Simulation summary

| formula | space group | case | measured | method | result |
|---|---|---|---|---|---|
| Cs2 Cu1 K1 Rb2 Sb2 | R-3m, rhombohedral | +1% isotropic strain within the (10-10) plane | - | GW (G0W0 from r2SCAN) | calculated band gap 1.55 eV |
| Heusler FeCo2Ge | Fm-3m, cubic | - | - | EV93 | density of states within about 0.2 eV of the Fermi energy 0.726 states/eV per atom; mean Fermi velocity ⟨v_F⟩ 2.899 10⁵ m/s; spin polarization ratio near the Fermi energy -54.14 %; largest local magnetic moment (spin contribution) 2.928 Bohr magnetons |
| Au1 Li1 O4 Sr2 | P4/mmm, tetragonal | - | - | WC | hole eff. mass (directional harmonic avg.) 1.286 m0 |
| CaS2C2O6F6 | R-3 | +1.2% biaxial strain in the (0001) plane | - | GW (G0W0 from HSE06) | calculated band gap 10.63 eV |
| HfO2 | Fm-3m | on the lattice of NpO2 | unstrained HfO2 (PbCl2 type, Pnma): bulk modulus 340 GPa | PET-OMat-S (machine-learned potential) | bulk modulus B_0 89 GPa |
| Ta3Ru4Cu | Pmmm | - | - | MACE-MPA-0 (machine-learned potential) | volume 15.2 A^3/atom |
| Zr5Ge3 | P63/mcm | -1% biaxial strain in the (0001) plane | - | PET-MAD-S 1.6 (machine-learned potential) | strain energy per atom 3.458 meV per atom; average in-plane stress (tensile positive) -2.833 GPa |
| Zn4S2SeTe | P3m1 | -2% uniaxial strain along [0001] | - | PBEsol | volume 21.8 A^3/atom |
| Ge2 Ru1 | C2/m, monoclinic | - | - | r²SCAN | E_f -0.23 eV/atom |
| Sc2CF2 | R-3m | +2.25% shear strain between [11-20] and [0001] | - | rev-vdW-DF2 | calculated E_g^dir 1.364 eV |
| Ga1 Mn1 Ru1 Zn1 | F-43m, cubic | ↑↑↓↓ spin order | - | optB86b-vdW | magnetization M 0.00 μB per atom |
| manganese | P63/mmc, hexagonal | - | Mn (I-43m): volume 12.21 Å³/atom (298 K, diffraction) | MEAM (force field) | volume 12.5 A^3/atom |
| Ir3 Si1 | I4/mcm, tetragonal | +4.5% isotropic strain within the (001) plane | - | PBEsol | volume 14.2 A^3/atom |
| Cr1 Hg1 O2 | R-3m, rhombohedral | ↑↑↓↓ spin order | - | mBEEF | calculated band gap 0.00 eV |
| Pd1 S2 V1 | P-6m2, hexagonal | - | - | r²SCAN | bulk modulus B_0 118 GPa |
| NaLiBeGeSe4 | I-4 | +1% uniaxial strain along [001], other dimensions held | - | PBEsol | hole eff. mass (directional harmonic avg.) 0.635 m0; strain energy per atom 0.201 meV per atom; axial stress under uniaxial loading (tensile positive) 0.329 GPa |
| Cd6 Mg1 S7 | R3m, rhombohedral | +1.5% isotropic strain within the (0001) plane | - | HSE06 | calculated E_g^dir 2.303 eV; strain energy per atom 2.956 meV per atom; average in-plane stress (tensile positive) 1.453 GPa |
| In4NP2As | P3m1 | - | - | GFN1-xTB (tight binding) | volume 24.5 A^3/atom |
| Pb1 Sn1 Ti4 | P-6m2, hexagonal | - | - | SevenNet-0 (machine-learned potential) | E_f -0.25 eV/atom |
| Pt4Co4Al | I4/mmm | - | - | PBEsol | density of states within about 0.2 eV of the Fermi energy 0.996 states/eV per atom; spin polarization ratio near the Fermi energy -55.02 %; largest local magnetic moment (spin contribution) 1.700 Bohr magnetons; E_MCA (positive: easy axis, negative: easy plane) 0.328 meV per atom; magnetocrystalline anisotropy energy per unit volume (positive values favor an easy axis) 4.072 MJ/m³; orbital moment m_orb of the most strongly magnetic element 0.060 Bohr magnetons |
| Cr1 Mn3 Ni2 | Amm2, orthorhombic | - | - | r²SCAN | lattice parameter along the a axis 4.028 Å; length of lattice vector b 2.416 Å; unit-cell parameter c 12.98 Å; theoretical density 8.786 g/cm3; avg. NN distance r_NN 2.413 Å; shortest Mn nearest-neighbour distance 2.408 Å |
| C18H12N2O2 | C2, monoclinic | - | - | r2SCAN+D3(BJ) | electron effective mass m* 3.65 m0 |
| Ge6 Sn1 Te8 | R-3, rhombohedral | - | - | rev-vdW-DF2 | E_f -0.03 eV/atom |
| C7H10O5 | P1, triclinic | - | - | HSE06 | calculated E_g^dir 6.653 eV |
| Mg1 Pb3 S2 Se1 Te1 | P1, triclinic | - | - | HSE06 | volume 27.7 A^3/atom |
| Zr3Fe2Rh | P4/mmm | - | - | SevenNet-l3i5 (machine-learned potential) | volume 16.6 A^3/atom |
| MnCoGe | Pnma | - | ordered moment 3.54 μB (for Mn, 1.2 K, neutron powder diffraction) | r²SCAN | density of states within about 0.4 eV of the Fermi energy 0.316 states/eV per atom; spin polarization ratio near the Fermi energy 14.95 %; largest local magnetic moment (spin contribution) 3.572 Bohr magnetons |
| half-Heusler YNiSb | - | - | - | PBEsol | bulk modulus B_0 102 GPa |
| Ge1 S1 Se1 | P4/mbm, tetragonal | - | - | r²SCAN | E_f 0.06 eV/atom |
| zinc-blende indium phosphide | F-43m, cubic | - | electron mass 0.077 m_e (at Γ) | PBEsol+D3 | electron effective mass m* 0.05 m0 |
| PN2F5 | Immm | - | - | HSE06+D3 | calculated E_g^dir 9.294 eV |
| Br6 Hg3 Se2 Sn1 | C2/m, monoclinic | - | - | PBEsol | volume 31.7 A^3/atom |